We ran GGA-PBEsol on AlAsNa3P (space group C2/m) and found that its transverse speed of sound in a polycrystal is 2.427 km/s and its elastic Debye temperature is 282.2 K. We ran r2SCAN meta-GGA on Al4As3N (space group Amm2) (+3% biaxial strain in the (010) plane) and found that its theoretical band gap is 0.0 eV. We ran PBE0+SOC on MgO8S2Sr (space group R-3) (on the lattice of BaMgS2O8) and found that its theoretical band gap is 8.4 eV. We ran r²SCAN-L on B4Zr3 (space group Immm) and found that its theoretical band gap is 0.0 eV. We ran MACE-MPA-0 (machine-learned potential) on NbTiV4 (space group F-43m) and found that its longitudinal speed of sound in a polycrystal is 6.034 km/s, its transverse speed of sound in a polycrystal is 3.073 km/s and its elastic Debye temperature is 416.2 K. We ran PET-MAD-S 1.6 (machine-learned potential) on AsGaIn2Sb2 (space group P-4m2) and found that its shear modulus (Hill average) is 24.63 GPa, its Young's modulus (Hill average) is 63.15 GPa, its elastic constant C11 is 85.19 GPa, its elastic constant C12 is 20.95 GPa, its elastic constant C13 is 37.93 GPa and its elastic constant C33 is 70.75 GPa. We ran r²SCAN+SOC on F2FrK (space group R-3m) (-1.2% biaxial strain in the (0001) plane) and found that its energy relative to the unstrained cell is 0.979 meV/atom and its mean in-plane stress, positive in tension is -0.554 GPa. When Mg2N4TaTi (space group P2/m) is calculated with GGA-PBEsol, the density of states within about 0.2 eV of the Fermi level is 0.240 states/eV per atom, the shear modulus (Hill average) is 162.6 GPa, the Young's modulus (Hill average) is 391.4 GPa, the Poisson's ratio (Hill average) is 0.203, the longitudinal speed of sound in a polycrystal is 7.945 km/s and the transverse speed of sound in a polycrystal is 4.848 km/s. When Hf2ZrSSe5 (space group Cm) (-1% biaxial strain in the (001) plane) is calculated with HSE06+D3, the volume is 25 Å³/atom. We ran sX-LDA on NbS4Y (space group P2/c) (on the lattice of LaNbS4) and found that its theoretical band gap is 1.3 eV. When Ag2BiCl6Tl (space group R3) (+3% biaxial strain in the (0001) plane, other dimensions held) is calculated with r2SCAN meta-GGA, the static permittivity is 17. When Al5MoNbRh (space group Pmm2) is calculated with GGA-PBEsol, the volume is 15 Å³/atom. We ran HSE06 hybrid DFT on barium manganate(V) (space group R-3m) and found that its volume is 16 Å³/atom. In experiments on it, the volume is 15.53 Å³/atom (295 K, diffraction). We ran GW (G0W0@HSE06) on CaCd2O4Zn (space group Imma) and found that its theoretical smallest direct gap is 2.173 eV. When RbKAu2SeS (space group Amm2) (-1% biaxial strain in the (001) plane) is calculated with SCAN+rVV10, the volume is 29 Å³/atom. We ran DFT-LDA on Mo3Ta2W (space group Cmm2) and found that its volume is 16 Å³/atom. We ran rev-vdW-DF2 on Au3CaGeSn (space group P-6m2) (remark: without LO-TO splitting) and found that its top optical phonon is 160 cm-1. When CdHg2Te4Zn (space group P-4m2) (-1% biaxial strain in the (110) plane) is calculated with GGA-PBEsol, the volume is 32 Å³/atom. When C3Nb3Ta2V (space group P3m1) is calculated with GGA-PBEsol, the phonon-limited resistivity at 300 K is 37 μΩ cm. When AsCl4P3Te4 (space group P3m1) is calculated with rVV10 (remark: doubtful: it relaxed to a cell whose proportions differ from the given one's by over 8%), the energy of formation is -0.3 eV/atom. When HfSSe (space group P3m1) (at 4 GPa) is calculated with GW (G0W0@r²SCAN), the theoretical smallest direct gap is 1.927 eV. We ran MACE-MPA-0 (machine-learned potential) on MoPd3 (space group R-3m) and found that its volume is 15 Å³/atom. We ran PET-MAD-S 1.6 (machine-learned potential) on AsCNbTi (space group P6_3mc) (remark: without LO-TO splitting) and found that its top optical phonon is 547 cm-1. We ran PET-OMAD-S (machine-learned potential) on Nb3Ti (space group P4/mmm) and found that its bulk modulus is 133 GPa. When TiAl3-type Pd3Ta (+3.6% uniaxial strain along [100]) is calculated with PET-MAD-S 1.6 (machine-learned potential) (remark: without LO-TO splitting), the top optical phonon is 206 cm-1. We ran r2SCAN meta-GGA on tin sesquioxide (space group P2_1/c) (-0.75% biaxial strain in the (001) plane) (remark: without LO-TO splitting) and found that its top optical phonon is 652 cm-1. We ran GGA-PBEsol on S8SnVWZr (space group P-1) and found that its density of states within about 0.4 eV of the Fermi level is 0.464 states/eV per atom, its shear modulus (Hill average) is 27.22 GPa, its Young's modulus (Hill average) is 66.08 GPa, its Poisson's ratio (Hill average) is 0.214, its longitudinal speed of sound in a polycrystal is 3.990 km/s and its transverse speed of sound in a polycrystal is 2.408 km/s. When B4Nb3Ti (space group Cm) is calculated with HSE06 hybrid DFT, the volume is 11 Å³/atom. We ran r2SCAN meta-GGA on MgO4Sc2 (space group R3m) and found that its hole mass (harmonic mean over directions) is 1.050 m_e. When NaNbSe3 (space group R-3) is calculated with SOGGA11 (remark: doubtful), the mean electronic relative permittivity is 9.108 and the long-wavelength refractive index (mean over directions) is 3.018. We ran HSE06 hybrid DFT on BaHf2LaO6 (space group P4/mmm) and found that its theoretical band gap is 0.0 eV. When CuMgSrZn (space group R3m) is calculated with AM05, the volume is 24 Å³/atom.